Simulation summary

With PBEsol0, we obtain for CdTe a calculated band gap of 1.95 eV. Experimentally, it has a band gap of 1.45 eV (298 K).
With RPBE+D3, we obtain for BiSb7Te12 (space group R3m, no. 160) a calculated band gap of 0.00 eV.
Calculations on a two-dimensional crystal of BiSb3Se3Te3 (space group Cm, no. 8) (2 layers thick) with HSE06@PBE yield a calculated band gap of 0.56 eV.
With HSEsol, we obtain for wurtzite ZnSe (space group P6_3mc, no. 186) a calculated band gap of 2.44 eV. Experiment gives ZnSe (P63mc) a band gap of 2.83 eV (wurtzite).
With GGA-PBE, we obtain for a (11-20) slab of MgCd2SeTe2 (space group P3m1, no. 156) (slab thickness = 6.8 Å) a calculated band gap of 1.76 eV.
With DFT-LDA, we obtain for HfMn3Fe3Si4Ge2 (space group P1, no. 1) (remark: not the ground state) a calculated band gap of 0.00 eV.
With GGA-PBEsol, we obtain for a (100) slab of RhGe (space group Pnma, no. 62) (slab thickness = 8.5 Å) a calculated band gap of 0.00 eV. When bulk RhGe (B31 (MnP type), Pnma) is measured, the band gap is 0 eV (a metal, no gap).
Calculations on a (001) slab of sodalite-type MgO (slab thickness = 3.8 Å) with HSEsol yield a calculated band gap of 0.67 eV. Measurements on bulk MgO (Fm-3m) find a band gap of 7.6 eV.
Calculations on a (010) slab of TiIrSi2 (space group Pmc2_1, no. 26) (slab thickness = 4.6 Å) with vdW-DF-cx yield a calculated band gap of 0.00 eV.
Calculations on a two-dimensional crystal of GaTaTe4 (space group P2/m, no. 10) (3 layers thick) with DFT-LDA yield a calculated band gap of 0.00 eV.
Calculations on a (11-20) slab of Ga2AlP2As (space group P3m1, no. 156) (slab thickness = 5.9 Å) with HSE06@PBE yield a calculated band gap of 1.12 eV.
With PBE0, we obtain for LiSbSn2O6 (space group R3, no. 146) a calculated band gap of 3.11 eV.
With HSE06@PBE, we obtain for a two-dimensional crystal of ordered GeS0.5Se0.5 (space group Pmc2_1, no. 26) (thickness 1 layer) a calculated band gap of 1.87 eV. Measurements on bulk GeS0.5Se0.5 (alloy, Pnma) find a band gap of 1.28 eV (optical absorption).
Calculations on a two-dimensional crystal of HfS2 with DFT-LDA yield a calculated band gap of 0.93 eV.
Calculations on the (100) surface of MnP-type NiSi (space group Pnma) (10.2 Å film) with DFT-LDA yield a calculated band gap of 0.00 eV. When bulk NiSi (Pnma) is measured, the band gap is 0 eV (a metal, no gap).
Calculations on a (110) slab of ordered Hf0.5Ti0.5N (space group P4/mmm, no. 123) (slab thickness = 8.8 Å) with r²SCAN yield a calculated band gap of 0.00 eV.